Calculated properties

[DFT (r2SCAN)] monoclinic BaInTaO5 (010) (C2/c, monoclinic), slab thickness = 9.7 Å: computed minimum direct band gap = 1.456 eV
[HISS] hexagonal YTlSSe (11-20) (P63mc, hexagonal), slab thickness = 6.0 Å: computed minimum direct band gap = 2.802 eV
[N12-SX] PtSbAs (P213), (001) surface, 6.2 Å film: computed minimum direct band gap = 0.730 eV
[N12-SX] monoclinic NaAlAsO4F (C2/c, monoclinic): computed minimum direct band gap = 6.228 eV
[DFT-PBEsol] cubic Fr2ScInCl6 (110) (Fm-3m, cubic), slab thickness = 11.6 Å: computed minimum direct band gap = 2.138 eV
[hybrid DFT (HSE06)] orthorhombic SiGe (001) (Pnnm, orthorhombic), H-terminated 7.9 Å slab: computed minimum direct band gap = 1.881 eV, E_surf with the bulk solid and H2 molecules as reference states = 0.186 J m⁻²
[HSE12s] monoclinic CsSnF2Br (010) (Cm, monoclinic), slab thickness = 7.1 Å: computed minimum direct band gap = 4.072 eV
[r2SCAN+D3(BJ)] tetragonal Cd3Hg2S4Se (100) (I-4m2, tetragonal), slab thickness = 6.3 Å: computed minimum direct band gap = 1.319 eV
[sX-LDA] Al5P2Sb3 (Imm2), (100) surface, 4.2 Å film: computed minimum direct band gap = 2.066 eV
[r2SCAN+D3(BJ)] trigonal MgYCuP2 (11-20) (P3m1, trigonal), slab thickness = 8.0 Å: computed minimum direct band gap = 1.287 eV
[N12-SX] monoclinic Pb4SnS5 (010) (C2/m, monoclinic), slab thickness = 8.3 Å: computed minimum direct band gap = 1.919 eV
[HISS] orthorhombic MgCdZnSe3 (010) (Imm2, orthorhombic), slab thickness = 4.2 Å: computed minimum direct band gap = 3.548 eV
[DFT (r2SCAN)] tetragonal Hg4ZnS5 (I-4m2, tetragonal): computed minimum direct band gap = 0.202 eV
[hybrid DFT (HSE06)] monoclinic CsAuClF2 (010) (C2/m, monoclinic), slab thickness = 9.8 Å: computed minimum direct band gap = 2.793 eV
[hybrid DFT (HSE06)] tetragonal BaZrN2 (100) (P4/nmm, tetragonal), slab thickness = 6.2 Å: computed minimum direct band gap = 1.825 eV; vs lab value: bulk BaZrN2 (P4/nmm): smallest direct gap 1.99 eV (298 K, diffuse reflectance)
[DFT (r2SCAN)] monoclinic LaBiO2Se (P21/m, monoclinic): computed minimum direct band gap = 2.883 eV